Simulation summary

[HSE06-D3//r2SCAN+rVV10] C2H6 adsorbed on amorphous SiO2 with 4.1 OH per nm², coverage 0.69 per nm², intact (remark: the same calculation in r2SCAN+rVV10 missed its lab check; one small patch, and a learned potential made the glass; the surface is metastable, as it has a lower form): adsorption energy (negative if bound) = -0.40 eV
[HSE06+rVV10 on r2SCAN+rVV10 geometries] single Na atom on freestanding 1H-phase MoSe₂ monolayer with two Se vacancies on opposite faces at nearest sites (remark: not checked against measurements): cross-layer diffusion barrier starting at the landing site = 3.87 eV
[HSE06 + transition-state theory with a kT/h prefactor] O vacancy near the interface between amorphous Al₂O₃ and bixbyite In₂O₃(001), Al₂O₃ on top, 7.3 Å into the bixbyite In2O3 from interface 1, total charge 0, reaction: the O vacancy + H2 → 2 H on its cations (remark: one path at one site in one model; an end point may not be fully relaxed; may include a change elsewhere in the stack; not checked against measurements): log10(k_rev/s⁻¹) with zero-point energy correction at 125 °C = -4.2, log10(k_rev/s⁻¹) with zero-point energy correction at 400 °C = 3.0
[HSE06 (relaxed in HSE06) + transition-state theory with r2SCAN prefactors] hydrogen interstitial (H_i) in amorphous Ga-Zn oxide with Ga:Zn = 1:2, average over sites (remark: a learned potential made the glass; not checked against measurements; in r2SCAN it would probably ionise first at some sites): log10 k_hop(100 °C) in s⁻¹, minimum-E_a H migration between metal cations, defect charge -1 = 2.2, log10 k_hop(250 °C) in s⁻¹, minimum-E_a H migration between metal cations, defect charge -1 = 5.3, log10 k_hop(400 °C) in s⁻¹, minimum-E_a H migration between metal cations, defect charge -1 = 7.1
[harmonic transition-state theory on r2SCAN+rVV10//rev-vdW-DF2] the reaction RuF5* + SiH3* → RuF4* + SiH3F* on Ru(0001) (remark: the same calculation in rev-vdW-DF2 missed its lab check on barriers; a lower path, on which other bonds change too, may exist; a reactant or product has no intact minimum; further bonds break past the saddle): log10(k_f/s⁻¹) at 200 °C, per site at unit coverages = 1.4, log10(k_f/s⁻¹) at 300 °C, per site at unit coverages = 3.3, log10(k_f/s⁻¹) at 400 °C, per site at unit coverages = 4.6
[r2SCAN + T-matrix and Boltzmann transport] ZnInGaO4 [R3m], B on Ga's site, ordered model, charge +2, B relaxed off the site, no free-carrier scattering, 1e20 defects/cm³, 300 K, relaxation-time approximation (remark: this method missed its lab check on dopants that give free carriers; the defect's scattering is probably a little low; the real, disordered material conducts heat much less well): cut-off frequency below which phonon modes account for 50% of the lattice heat conduction = 1.3 THz, phonon MFP Λ at κ_cum/κ_L = 50% = 220 nm
[rev-vdW-DF2//r2SCAN+rVV10] bare amorphous Al₂O₃ surface, reaction MoOCl4 → MoOCl3* + Cl*, in-plane cell area 1.11 nm² (remark: not checked against measurements; one patch of a glass that a learned potential made): energy change from isolated reactants to adsorbed products, surface annealed = -2.83 eV
[PBEsol] Pca2₁ ZrO₂ with 3.12% Y on cation sites and 1.56% F on anion sites, 0 GPa, one Zr₃₁YO₆₃F quasirandom supercell, spatially uniform +P to −P switching, cross-plane oxygen motion through Pbcm (remark: not checked against measurements): ferroelectric switching energy barrier = 133.5 meV per formula unit, energy offset of the reversed-polarization state from the starting state, without dopant migration = -0.1 meV per formula unit, c-axis spontaneous polarization, half the polarization change on switching = 65.4 μC cm⁻²
[r2SCAN with HSE06 band edges] wurtzite zinc oxide [P6₃mc, no. 186], As interstitial (remark: a lower state may be missing; a further charge may be stable): upper limit of the stable charge-state range = 3 e, lowest stable charge state = 0.00 e
[PBE0-D3(BJ)] gaseous Hf(vinyl)(OMe)3: Hf-C bond distance, center to ligand = 2.218 Å, Hf-O bond distance, center to ligand = 1.909 Å, q(Hf) of the central atom, IAO = 1.52 e, Bader charge of the central Hf atom = 2.58 e
[PBEsol] EuGe2-type CaSi2 [P-3m1]: a-axis lattice constant = 3.874 Å, c-axis length = 4.796 Å [experiment: a = 3.85, c = 5.2 Å (diffraction)]
[PBEsol] 4-atom Cu nanocluster on the Ge(100)-(2×1) surface whose dimer atoms are each terminated by one H, no reaction with the surface (remark: the same calculation in r2SCAN+rVV10 missed its lab check; may include a change of the surface itself; an atom lies within the surface; rests on an intact structure that is metastable against reacting with the surface; the flat form isn't level): energy of the heaped or upright form less the flat-lying form = 0.10 eV